- hexagonal WC (P-6m2): vdW-DF3-opt2 volume 10.4 Å³/atom [lab value: volume 10.38 Å³/atom (300 K, diffraction)]
- CsK3Au2Bi2 (Pm): MACE-MPA-0 (machine-learned potential) (remark: doubtful: it relaxed to a cell whose proportions differ from the given one's by over 8%) shear modulus (Hill average) 6.10 GPa, Young's modulus (Hill average) 16.21 GPa, Poisson's ratio (Hill average) 0.329, longitudinal speed of sound in a polycrystal 2.060 km/s, transverse speed of sound in a polycrystal 1.040 km/s, elastic Debye temperature 102.3 K
- BeZnS₂ (beryllium zinc sulfide) (#122): SevenNet-l3i5 (machine-learned potential) bulk modulus 77 GPa
- PtTiNb₂S₈ (platinum titanium niobium sulfide) (#156), -1.2% isotropic strain within the (0001) plane: GFN1-xTB (tight binding) (remark: doubtful: it relaxed to a cell whose proportions differ from the given one's by over 8%) volume 15.9 Å³/atom
- LaCu₂Si₃ (lanthanum copper silicide) (#191): r2SCAN bulk modulus 113 GPa
- PtHgF₆ (platinum mercury fluoride) (#148): r2SCAN lowest optical phonon at the zone centre (negative if imaginary) 99.23 cm⁻¹, mean electronic relative permittivity 3.323, long-wavelength refractive index (mean over directions) 1.823, birefringence (extraordinary less ordinary index) 0.072
- intermetallic CaY₂Au₃ (#123): PET-MAD-S 1.6 (machine-learned potential) volume 23.5 Å³/atom
- VTl₂F₄ (vanadium thallium fluoride) (#139): PBEsol volume 16.7 Å³/atom
- HfSeH₂ (#160), -2.25% isotropic strain within the (0001) plane: PBEsol volume 11.2 Å³/atom
- intermetallic FeIr₃ (#123), +2.4% isotropic strain within the (110) plane: PBEsol+DMFT largest lasting moment of a d shell in the paramagnet 1.096 μB, largest instantaneous moment of a d shell 2.151 μB, mass enhancement of the quasiparticles 1.567
- Ba₃SrTe₂Br₄ (#6): HSE06+D3(BJ) (remark: doubtful) electron effective mass 0.57 m_e
- Mg2Cd2S3Se (P3m1): HLE17 hole mass (harmonic mean over directions) 0.631 m_e